When a 2D form of monoclinic SnMoS4 (Cm) (thickness of 2 layers) is calculated with PBE+D3(BJ), the density of states N(E) averaged over approximately E_F ± 0.2 eV is 0.337 states/eV per atom.
We ran r2SCAN+rVV10 on a 2D form of monoclinic NbW2S6 (Cm) (thickness 1 layer) and found that its density of states N(E) averaged over approximately E_F ± 0.2 eV is 0.335 states/eV per atom.
We ran GGA-PBE on the (100) facet of tetragonal KZn2Ga2 (P4/nmm) (6.7 Å thin film) and found that its density of states N(E) averaged over approximately E_F ± 0.2 eV is 0.520 states/eV per atom.
When the (100) facet of D022 ZrAl3 (7.9 Å thin film) is calculated with GGA-PBEsol, the density of states N(E) averaged over approximately E_F ± 0.2 eV is 0.688 states/eV per atom.
We ran GGA-PBE on B20 MnSi (P213) and found that its density of states N(E) averaged over approximately E_F ± 0.2 eV is 0.618 states/eV per atom, its spin polarization ratio near the Fermi energy is -51.88 % and its highest spin moment of any atom is 0.995 μB. Experiment gives MnSi (P213) an ordered moment of 0.4 μB (cubic B20, for Mn, helimagnetic ordered state).
When the (110) facet of tetragonal Hf2MnCo (P4/mmm) (6.6 Å thin film) is calculated with GGA-PBEsol (remark: doubtful), the density of states N(E) averaged over approximately E_F ± 0.2 eV is 1.550 states/eV per atom.
We ran GGA-PBEsol on the (001) surface of Cr3Se4 (C2/m) (16.8 Å film) and found that its density of states N(E) averaged over approximately E_F ± 0.2 eV is 0.436 states/eV per atom, its spin polarization ratio near the Fermi energy is 31.91 % and its highest spin moment of any atom is 3.151 μB.
When tetragonal BaMn2Sb2 (I4/mmm) is calculated with DFT-LDA (remark: not the ground state), the density of states N(E) averaged over approximately E_F ± 0.2 eV is 1.077 states/eV per atom, the spin polarization ratio near the Fermi energy is -25.67 % and the highest spin moment of any atom is 3.115 μB. Experimentally, it has an ordered moment of 3.83 μB (tetragonal ThCr2Si2-type, single crystal, for Mn, 6 K, single-crystal neutron diffraction).
We ran r2SCAN+rVV10 on the (100) facet of tetragonal WGe2 (I4/mmm) (6.6 Å thin film) and found that its density of states N(E) averaged over approximately E_F ± 0.2 eV is 0.733 states/eV per atom.
When the (010) facet of monoclinic ordered Zr0.5Ti0.5Si (P21/m) (5.5 Å thin film) is calculated with GGA-PBE, the density of states N(E) averaged over approximately E_F ± 0.2 eV is 0.526 states/eV per atom.
We ran DFT-LDA on a slab cut parallel to the (0001) plane of Rh (approximately 11 Å thick) and found that its density of states N(E) averaged over approximately E_F ± 0.2 eV is 1.649 states/eV per atom.
We ran GGA-PBEsol on hexagonal Hg (P6/mmm) and found that its density of states N(E) averaged over approximately E_F ± 0.2 eV is 0.152 states/eV per atom and its avg. Fermi velocity v_F is 9.365 10⁵ m/s.
When the (010) facet of orthorhombic Ba2InBi (Amm2) (8.0 Å thin film) is calculated with PW91, the density of states N(E) averaged over approximately E_F ± 0.2 eV is 0.953 states/eV per atom.
We ran GGA-PBEsol on the (11-20) facet of hexagonal MoRu (P-6m2) (8.2 Å thin film) and found that its density of states N(E) averaged over approximately E_F ± 0.2 eV is 0.954 states/eV per atom.
When a sheet of Sb3GaSe4Te2 (Cm) (2 layers) is calculated with rev-vdW-DF2, the density of states N(E) averaged over approximately E_F ± 0.2 eV is 0.086 states/eV per atom.
We ran GGA-PBE on a (100) film of TiCu (about 8 Å thick, with Al for the outermost Cu) and found that its density of states N(E) averaged over approximately E_F ± 0.2 eV is 0.935 states/eV per atom.